Computed values

Task: estimate the PET-OMat-S+D3(BJ) (machine-learned potential) result for alpha-BeBr2.
Answer: volume 26.3 Å³/atom
Experimentally, it has a volume of 26.77 Å³/atom (diffraction).

Task: estimate the PBE+D3(BJ) result for β-InSe (P63/mmc).
Answer: volume 29.2 Å³/atom